{"compound": "NbWC2", "space_group": "Pmm2", "method": "WC", "calculated energy gap [eV]": 0.00}
{"compound": "Cs2SnBr3I3", "space_group": "Fmm2", "system": "+1.2% biaxial strain in the (100) plane", "method": "HSE06@PBE", "calculated energy gap [eV]": 1.33, "observed": "unstrained Cs2SnBr3I3 (cubic, Fm-3m): band gap = 1.43 eV"}
{"compound": "GaAlAs2", "space_group": "P3m1", "method": "GGA-PBE", "average volume per atom [Å^3/atom]": 23.6}
{"compound": "intermetallic GaBi", "space_group": "No. 221", "method": "MACE-MPA-0 (machine-learned potential)", "average volume per atom [Å^3/atom]": 25.6}
{"compound": "ordered Zr₀.₅Ti₀.₅SnS₄", "system": "ultrathin sheet, +0.75% in-plane biaxial strain", "method": "GGA-PBEsol", "avg. NN distance r_NN [Å]": 2.466, "height difference Δz between the highest and lowest atoms [Å]": 2.910, "distance from titanium to the closest atom in its first coordination shell [Å]": 2.373, "maximum first-shell Ti–neighbour separation r_max [Å]": 2.562}
{"compound": "LuS2", "space_group": "P4/nmm", "method": "GGA-PBEsol", "formation energy [eV atom⁻¹]": -1.68}
{"compound": "cadmium tin oxide CdSn₅O₆", "space_group": "No. 99", "method": "r2SCAN meta-GGA", "remark": "doubtful: the gap is so narrow that the bands may be crossed or inverted", "calculated direct gap E_g,dir [eV]": 1.131}
{"compound": "indium gallium aluminum nitride InGaAlN₃", "space_group": "No. 8", "system": "(001) in-plane biaxial strain of -1.5%", "method": "GGA-PBEsol", "maximum first-shell N–neighbour separation r_max [Å]": 2.134, "strain component in the direction normal to (001) [%]": 1.284}
{"compound": "sodium lanthanum ruthenium oxide NaLaRu₂O₆", "space_group": "No. 123", "method": "GGA-PBEsol", "mass density [g/cm^3]": 6.509, "avg. NN distance r_NN [Å]": 2.079, "unit-cell edge length a [Å]": 3.924, "length of lattice vector c [Å]": 7.623, "average distance from the Ru site to its 6 nearest neighbors [Å]": 1.954}
{"compound": "intermetallic InPtAgGa", "space_group": "No. 216", "method": "GGA-PBEsol", "remark": "doubtful", "density of states within about 0.2 eV of the Fermi energy [states/eV per atom]": 0.278}
{"compound": "MoB", "space_group": "I41/amd", "system": "+3% biaxial strain in the (100) plane", "method": "WC", "density of states within about 0.2 eV of the Fermi energy [states/eV per atom]": 0.382}
{"compound": "C₃N₅Ta₈", "space_group": "No. 47", "system": "ordered, space group Pmmm, 58% unlike pairs", "method": "MACE-MPA-0 (machine-learned potential)", "average volume per atom [Å^3/atom]": 11.1}
{"compound": "ordered Ge₀.₈Si₀.₂", "space_group": "No. 119", "method": "GGA-PBEsol", "remark": "without LO-TO splitting", "top zone-centre optical mode [1/cm]": 394}
{"compound": "zinc blende AlAs", "space_group": "No. 216", "system": "-4.5% biaxial (110) strain at constant perpendicular cell length", "method": "GGA-PBEsol", "avg. NN distance r_NN [Å]": 2.378, "distance from aluminum to the closest atom in its first coordination shell [Å]": 2.378, "maximum first-shell Al–neighbour separation r_max [Å]": 2.397}
{"compound": "Ti7NbC4", "space_group": "R3m", "system": "+1.2% biaxial strain in the (10-10) plane", "method": "GGA-PBE", "length of lattice vector c [Å]": 15.13, "mass density [g/cm^3]": 4.803, "avg. NN distance r_NN [Å]": 2.108, "distance from titanium to the closest atom in its first coordination shell [Å]": 2.087, "maximum first-shell Ti–neighbour separation r_max [Å]": 2.130, "strain component in the direction normal to (10-10) [%]": -0.884}
{"compound": "C₅GeSnTi₅", "space_group": "No. 8", "method": "GGA-PBEsol", "mass density [g/cm^3]": 5.823, "avg. NN distance r_NN [Å]": 2.093, "unit-cell edge length a [Å]": 5.621, "lattice constant b [Å]": 9.634, "length of lattice vector c [Å]": 5.495, "interaxial angle β in the conventional cell [degrees]": 109.9}
{"compound": "manganese oxide MnO", "space_group": "No. 131", "method": "revPBE", "remark": "not the ground state", "mean carrier speed at the Fermi energy [10⁵ m/s]": 2.910, "largest atomic spin magnetic moment [Bohr magnetons]": 3.423, "observed": "MnO (Fm-3m): ordered moment = 4.79 μB (for Mn)"}
{"compound": "GaAlP2", "space_group": "R3m", "system": "+4.5% biaxial strain in the (0001) plane", "method": "MACE-MPA-0 (machine-learned potential)", "average volume per atom [Å^3/atom]": 22.2}
{"compound": "lead selenide PbSe", "space_group": "No. 63", "system": "at a pressure of 3 GPa", "method": "rev-vdW-DF2", "maximum first-shell Se–neighbour separation r_max [Å]": 3.046, "volumetric strain [%]": -6.606}
{"compound": "cadmium manganese telluride CdMnTe₂", "space_group": "No. 164", "method": "SevenNet-l3i5 (machine-learned potential)", "remark": "not the ground state", "average volume per atom [Å^3/atom]": 26.5}
{"compound": "Sn2Ge3SiN8", "space_group": "Cm", "system": "-2.4% uniaxial strain along [001]", "method": "GGA-PBEsol", "average volume per atom [Å^3/atom]": 10.6}
{"compound": "ordered LiCl₀.₅I₀.₅", "space_group": "No. 166", "method": "DFT-LDA", "mass density [g/cm^3]": 3.634, "avg. NN distance r_NN [Å]": 2.667, "unit-cell edge length a [Å]": 3.867, "average distance from the Li site to its 6 nearest neighbors [Å]": 2.726}
{"compound": "FeCoPtNi", "space_group": "Pmmm", "system": "-0.8% biaxial strain in the (010) plane", "method": "PET-OMat-S (machine-learned potential)", "average volume per atom [Å^3/atom]": 12.3}
{"compound": "gamma-InSe", "system": "(0001) in-plane biaxial strain of +1%", "method": "PET-MAD-S 1.6+D3(BJ) (machine-learned potential)", "average volume per atom [Å^3/atom]": 29.6}
{"compound": "ordered Cd₀.₅Zn₀.₅In₂O₄", "space_group": "No. 216", "system": "+2% biaxial (110) strain at constant perpendicular cell length", "method": "MACE-MPA-0 (machine-learned potential)", "E(ε) − E(0) [meV/atom]": 9.930, "mean in-plane stress σ_∥ (positive = tensile) [GPa]": 5.419}
{"compound": "ordered Hf₀.₅Zr₀.₅O₂", "space_group": "No. 59", "system": "(001) in-plane biaxial strain of +2.4%", "method": "GGA-PBE", "average volume per atom [Å^3/atom]": 11.8}
{"compound": "ordered Ta₀.₅Nb₀.₅TiSi₄", "space_group": "No. 38", "method": "GGA-PBEsol", "density of states within about 0.4 eV of the Fermi energy [states/eV per atom]": 0.407}
{"compound": "ordered Mg₀.₅Cd₀.₅S₀.₅Se₀.₅", "space_group": "No. 160", "method": "PET-OMat-S+D3(BJ) (machine-learned potential)", "average volume per atom [Å^3/atom]": 25.5}
{"compound": "alpha-AsS", "method": "r2SCAN+D3(BJ)", "unit-cell edge length a [Å]": 6.592, "lattice constant b [Å]": 13.53, "length of lattice vector c [Å]": 9.751, "mass density [g/cm^3]": 3.563, "avg. NN distance r_NN [Å]": 2.239, "interaxial angle β in the conventional cell [degrees]": 113.5, "observed": "a = 9.909, b = 9.655, c = 8.502 Å (pararealgar, monoclinic P2_1/c, X-ray diffraction, on the paper's own axes), density = 3.5 g/cm³"}
{"compound": "orthorhombic FeSe₂", "system": "uniaxial strain ∥ [010]: +1.2%", "method": "GGA-PBEsol", "remark": "doubtful", "average volume per atom [Å^3/atom]": 16.1, "observed": "unstrained FeSe2 (Pnnm): volume = 16.48 Å³/atom (50 K, diffraction)"}
{"compound": "GeO₆Si₂", "space_group": "No. 21", "system": "uniaxial strain ∥ [100]: +1%", "method": "GGA-PBEsol", "electron effective mass m* [mₑ]": 0.54}
{"compound": "magnesium zinc sulfide MgZn₅S₆", "space_group": "No. 8", "system": "at a pressure of 6 GPa", "method": "GGA-PBE", "hole eff. mass (directional harmonic avg.) [mₑ]": 0.510}